Calculated properties

Compound & Space group & System & Theory & Remark & Result & experimental value \\
\hline
Li10CoSn3O12 & C2 & - & PBE+U & - & net magnetic moment μ 0.12 μB per atom & - \\
fluorite-type niobium dihydride & - & - & PET-OMat-S (machine-learned potential) & - & highest zone-center phonon frequency of the computed cell 1317 cm-1 & - \\
Ga$_2$NP & #156 & - & r2SCAN+rVV10 & - & V/N 15.5 Å3/atom & - \\
tetragonal SrSnO3 & I4/mcm & -3% biaxial strain in the (100) plane & SevenNet-l3i5 (machine-learned potential) & - & strain energy 22.73 meV per atom; average in-plane stress (tensile positive) -9.279 GPa & - \\
HgSiCSe & - & 2D slab, biaxially strained in plane by +3% & PBE & doubtful & workfunction 4.26 eV & - \\
GeSi$_2$ & #12 & uniaxial strain ε = +2.4% along [100] & TPSS & - & strain energy 6.039 meV per atom; uniaxial tensile stress (negative in compression) 3.771 GPa & - \\
cubic strontium manganite & - & - & LAK & not the ground state; doubtful: it includes the strain energy of another functional's geometry & formation enthalpy -2.58 eV atom⁻¹ & - \\
ZnAl & #227 & - & SCAN & doubtful: it includes the strain energy of another functional's geometry & formation enthalpy 0.13 eV atom⁻¹ & - \\
Mg4ZrSiO8 & C2/m & - & PBE & - & static k value 15.7 & - \\
Li$_2$ZnSnSe$_4$ & #82 & biaxial ε$_∥$ = +1%, (001) plane & GLLB-SC & - & conduction-band effective mass 0.32 m_0 & - \\
InGaS$_3$ & #155 & - & PBEsol & - & theoretical energy band gap 0.38 eV & InGaS3 (P61): band gap 2.73 eV (imaging spectroscopic ellipsometry) \\
LaTi$_2$Ga$_2$Sb & #99 & external pressure of 2 GPa & PBE & - & V/N 21.8 Å3/atom & - \\
Cu4O3 & I41/amd & - & PBE & - & V/N 12.4 Å3/atom & volume 12.09 Å³/atom (diffraction) \\
Janus SnSSe & P3m1 & - & RPBE & - & theoretical energy band gap 0.84 eV & SnSSe (alloy, P-3m1): band gap 1.59 eV (nanostructure, diffuse reflectance) \\
RuCoAgAl & #216 & - & PBE & - & DOS within ~0.2 eV of E$_F$ 1.078 states/eV per atom; mean magnitude of the group velocity on the Fermi surface 2.479 10⁵ m/s; spin polarization around the Fermi energy -63.25 %; modulus of rigidity (Hill average) 43.22 GPa; aggregate Young's modulus Y (VRH) 119.2 GPa; second-order elastic constant C$_{11}$ 185.9 GPa & - \\
SnFeGe & #46 & spins antiparallel between neighbouring (001) planes & PBEsol & - & net magnetic moment μ 0.00 μB per atom & - \\